First-principles data

formula  symmetry  case  theory  average volume per atom [Å^3/atom]  measured
Ir2Ga2Al  Immm  -  r2SCAN meta-GGA  14.0  -
Na<sub>6</sub>BaTi<sub>8</sub>O<sub>20</sub>  R-3, No. 148  -  r²SCAN+U  12.0  -
1T-PdTe<sub>2</sub>  -  -  rev-vdW-DF2  24.7  volume = 23.90 Å³/atom (113 K, diffraction)
ordered ScGa<sub>0.5</sub>Al<sub>0.5</sub>S<sub>3</sub>  R3m, No. 160  -  HSE06+D3  20.4  -
Na<sub>2</sub>MoTe<sub>4</sub>O<sub>12</sub>  C2/c, No. 15  -  r2SCAN meta-GGA  14.5  -
nickeline (NiAs)  P63/mmc  -  r2SCAN meta-GGA  14.1  volume = 14.07 Å³/atom (diffraction)
Ag<sub>2</sub>InTe<sub>3</sub>  Imm2, No. 44  -  r2SCAN meta-GGA  33.0  -
LaCu<sub>3</sub>Al<sub>2</sub>Ta<sub>2</sub>O<sub>12</sub>  Pn-3, No. 201  -  r2SCAN meta-GGA  10.3  -
Cu<sub>27</sub>Pb<sub>2</sub>Sn<sub>24</sub>Sb<sub>4</sub>  C2/m, No. 12  -  r2SCAN meta-GGA  19.5  -
Mn<sub>2</sub>Pd  I4/mmm, No. 139  -  r2SCAN meta-GGA  14.9  -
Y<sub>3</sub>Ni  C2/m, No. 12  -  r2SCAN meta-GGA  26.9  -
Y2Mg2O5  Pnnm  -  r²SCAN+U  13.1  -
ZnAlCrO4  Imma  -  r²SCAN+U  9.9  -
MgZnAl2GeTe3  Pc  -  HSE06 hybrid DFT  29.3  -
Ba3Al12Se20  Pmn21  -  r2SCAN meta-GGA  26.8  -
ScHf<sub>4</sub>C<sub>4</sub>N  I4/mmm, No. 139  -  r2SCAN meta-GGA  12.3  -
La<sub>3</sub>BeSb<sub>5</sub>  P6<sub>3</sub>/mcm, No. 193  treated as non-magnetic  r²SCAN+rVV10  27.3  -
CdAs<sub>2</sub>O<sub>6</sub>  P-31m, No. 162  -  r²SCAN+rVV10  10.9  volume = 10.91 Å³/atom (293 K, diffraction)
Pd<sub>6</sub>InBi<sub>11</sub>  C2, No. 5  -  r2SCAN meta-GGA  26.0  -
Ag<sub>2</sub>CdSiTeS<sub>3</sub>  Cm, No. 8  -  r²SCAN+rVV10  23.7  -
Mn<sub>2</sub>GaO<sub>6</sub>  Pbcn, No. 60  -  r2SCAN meta-GGA  9.3  -
Pb<sub>2</sub>AcBr<sub>2</sub>F<sub>5</sub>  C2/m, No. 12  -  r2SCAN meta-GGA  19.2  -
Ti<sub>5</sub>Fe<sub>4</sub>Tl<sub>2</sub>  Cmmm, No. 65  -  r2SCAN meta-GGA  16.0  -
TlBaMg<sub>2</sub>VO<sub>4</sub>(PO<sub>4</sub>)<sub>2</sub>  P-3, No. 147  -  r²SCAN+rVV10  12.7  -